Formula & Symmetry & Theory & Average volume per atom [Å³/atom] & measured \\
\hline
GdNi & Cmcm & PBE & 21 & volume 20.62 Å³/atom (diffraction) \\
tetragonal Sc$_2$AuSi$_2$ & I4/mmm & PBE & 21 & - \\
monoclinic CsCuSe$_4$ & P2$_1$ & r²SCAN & 32 & - \\
hexagonal LiSc$_2$Ga$_3$ & P6$_3$/mmc & r²SCAN & 18 & - \\